Calculated properties

Compound & Space group & Case & experimental value & Functional & Remark & Result \\
\hline
Hf$_3$Si$_2$N$_6$ & R$\bar{3}$m, No. 166 & - & - & r2SCAN & - & shear modulus 160 GPa; Young's modulus 401 GPa \\
Ga2S3 & Imm2 & - & Ga2S3 (Cc): density 3.65 g/cm³ (298 K), cohesive energy 3.92 eV per atom (heats of formation) & r2SCAN & - & density 3.57 g/cm³; cohesive energy 3.70 eV/atom \\
(0001) TiP$_2$O$_6$F$_2$ surface & P$\bar{3}$m1, No. 164 & - & - & r²SCAN+D4 & - & ionization energy 8.2 eV \\
(101) Rb$_2$MgSnO$_4$ surface & I$\bar{4}$, No. 82 & - & - & r2SCAN & perhaps lowered by a distortion & surface energy 0.7 J/m2 \\
CsAlTe$_2$ & C2/c, No. 15 & Be on the Al site (Be$_{Al}$) & - & derived from HSE06, and from the study of a defect (r²SCAN+rVV10, against HSE06's band edges, with one trapped carrier's self-interaction removed) & - & distance of the dopant's acceptor level from the nearer band edge 0.88 eV \\
CuHgAlTe$_3$ & C222, No. 21 & - & - & r²SCAN+rVV10 & - & density 6.35 g/cm³; energy above competing phases 10 meV/atom; cohesive energy 3.00 eV/atom \\
rhombohedral TiBaN₂ & No. 146 & - & - & r2SCAN & - & density 4.53 g/cm³; energy above competing phases 178 meV/atom; cohesive energy 5.42 eV/atom \\
Sr$_4$IrO$_6$ & R$\bar{3}$c, No. 167 & - & - & r²SCAN+rVV10 & - & shear modulus 54 GPa; Young's modulus 139 GPa \\
(01$\bar{1}$1) Ti$_2$C surface & P$\bar{3}$m1, No. 164 & - & - & r2SCAN & - & surface energy 2.1 J/m2 \\
CsNiCuP$_2$ & I$\bar{4}$m2, No. 119 & - & - & r2SCAN & - & shear modulus 25 GPa; Young's modulus 63 GPa \\
CsOH & Cmc21 & - & - & r2SCAN & - & hole self-trapping energy 1.12 eV; depth of the self-trapped hole's level 3.12 eV \\
brownmillerite (Ca$_2$FeAlO$_5$) & - & - & - & r²SCAN+U & - & net magnetic moment 0.0 μB/atom \\
alpha-Zn2V2O7 & C2/c & - & - & HSE06 & - & calculated least direct gap 4.15 eV \\
K$_2$BeF$_4$ & Pnma, No. 62 & - & - & r2SCAN & - & formation energy -3.3 eV/atom \\
Rh$_3$Sn$_4$Sb$_3$O$_{20}$ & Cmm2, No. 35 & - & - & LDA & - & shear modulus 90 GPa; Young's modulus 238 GPa \\
Ca$_8$As$_2$S$_5$ & C2/m, No. 12 & neutral vacancy on the S sublattice (V$_{S}$) & - & r2SCAN & - & change of the net moment by a vacancy 0.00 μB \\
Sc$_6$InHf$_2$As$_3$S$_9$ & P$\bar{3}$m1, No. 164 & - & - & r2SCAN & - & bulk modulus 29 GPa \\
hexagonal PbPd₂Sm & No. 194 & - & - & r2SCAN & - & formation energy -0.7 eV/atom \\
TaNb2Ge2C2 & P63/mmc & (0001) surface & - & r2SCAN & - & surface energy 1.1 J/m2 \\
jadeite (NaAlSi$_2$O$_6$) & - & (100) face & - & r2SCAN & - & surface energy 1.1 J/m2 \\
LiY$_2$I$_3$ & I4/mmm, No. 139 & - & - & r2SCAN & - & shear modulus 15 GPa; Young's modulus 35 GPa \\
SiAs2Te4 & R-3m & - & - & r²SCAN+rVV10 & - & formation energy 0.1 eV/atom \\
(100) Cs$_6$Sb$_2$Se$_7$ surface & P2$_1$, No. 4 & - & - & r²SCAN+rVV10 & - & semilocal ionisation energy 3.25 eV; semilocal electron affinity 1.58 eV \\
Ti$_6$Ge$_5$ & Ibam, No. 72 & - & volume 16.00 Å³/atom (diffraction) & r2SCAN & - & volume 16 Å³/atom \\